Formula & Symmetry & experimental value & Functional & Volume per atom [Å³ per atom] \\
\hline
Sr2RuH6 & Fm-3m & volume = 12.19 Å³/atom (diffraction) & SevenNet-0 (machine-learned potential) & 12.3 \\